rhombohedral GaGeAs [R-3m], in the GaGeSb lattice by DFT-r2SCAN (remark: without LO-TO splitting) => top zone-centre optical mode 243 cm^-1
rhombohedral TlHF2 [R-3m] by DD-r2SCANH => theoretical bandgap energy 6.8 eV
rhombohedral MgTe [R3m] by DFT-PBEsol => ε(0) 8; vs experimental value: MgTe (β, wurtzite, P63mc): static permittivity 6.1
orthorhombic PbBa2F6 [Immm], biaxial ε∥ = -0.8%, (010) plane by DFT-PBEsol => volume 18 Å^3/atom
rhombohedral Be5Cd2Te7 [R3m] by DFT-r2SCAN => mh* (harmonic average over directions) 0.411 mₑ
hexagonal ZnKAs [P-6m2] by DFT-HSE06 => volume 27 Å^3/atom; vs experimental value: ZnKAs (P63/mmc): volume 26.43 Å³/atom (diffraction)
VZrCrRu [P4mm] by MACE-MPA-0 (machine-learned potential) => c44 45.82 GPa, Poisson's ratio (Voigt–Reuss–Hill average) 0.343, longitudinal sound velocity vl (polycrystalline) 5.650 km s⁻¹, transverse acoustic velocity vT in polycrystalline form 2.765 km s⁻¹, Debye temperature from elastic wave velocities 375.4 K
rhombohedral TaRb3SeTe3 [R3m] by PET-OMat-S (machine-learned potential) => incompressibility 11 GPa
BaSrNi4 [Immm] by PET-OMat-S (machine-learned potential) => Voigt–Reuss–Hill shear modulus 30.37 GPa, Young's modulus (Voigt–Reuss–Hill average) 77.40 GPa, Poisson's ratio (Voigt–Reuss–Hill average) 0.274, longitudinal sound velocity vl (polycrystalline) 4.032 km s⁻¹, transverse acoustic velocity vT in polycrystalline form 2.249 km s⁻¹, Debye temperature from elastic wave velocities 269.4 K
monoclinic Ti2BiNaO6 [C2/m] by DFT-HSE06 => a-axis lattice constant 10.80 Å, length of lattice vector b 5.404 Å, lattice constant c 5.643 Å, mass per unit volume 4.597 g/cc, nearest-neighbor distance averaged over all atoms 1.930 Å, cell angle beta (conventional cell) 111.7 deg; vs experimental value: Na0.5Bi0.5TiO3 (alloy, rhombohedral perovskite, R3c): density 6.01 g/cm³ (ceramic, X-ray density, powder XRD Rietveld)
tetragonal AlInCdSe4 [I-4] by DFT-PBEsol => theoretical minimum vertical band gap 1.338 eV
tetragonal CoTiSi [P4/nmm] by BEEF-vdW => heat of formation -0.7 eV atom⁻¹